DFT results

1. Zr8TaW (P-1): PBEsol computed E$_{gap}$ 0.00 eV
2. CN (Pnnm), +1% biaxial strain in the (010) plane: r2SCAN cell length a 3.977 Å, lattice constant b 5.268 Å, lattice parameter c 2.390 Å, mass density 3.451 g/cm^3, nearest-neighbor distance averaged over all atoms 1.439 Å, minimum first-shell distance around N 1.439 Å; vs observed: CN (Pnnm): a = 3.935 Å (single crystal, synchrotron single-crystal XRD, on the paper's own axes)
3. FeNbV (Imma), -2.4% biaxial strain in the (010) plane: PET-OMat-S (machine-learned potential) (remark: without LO-TO splitting) ω$_{max}$(Γ) 380 cm^-1
4. ordered Hg$_{0.75}$Zn$_{0.25}$Se$_{0.5}$S$_{0.25}$Te$_{0.25}$ (Cm): r2SCAN mean atomic volume 28.2 Å^3/atom
5. FMgO$_2$Sb (P2$_1$/m), -2% uniaxial strain along [001]: r2SCAN+rVV10 (remark: without LO-TO splitting) ω$_{max}$(Γ) 696 cm^-1
6. MgO$_4$Y$_2$ (Cmcm): vdW-DF-cx computed E$_{gap}$ 3.23 eV
7. Co$_2$Si$_2$Ta (I4/mmm): r2SCAN ρ$_0$ × λ (∥ c) 7.854 10⁻¹⁶ Ω m²
8. Ag$_4$CaZn (F$\bar{4}$3m): MACE-MPA-0 (machine-learned potential) (remark: without LO-TO splitting) ω$_{max}$(Γ) 212 cm^-1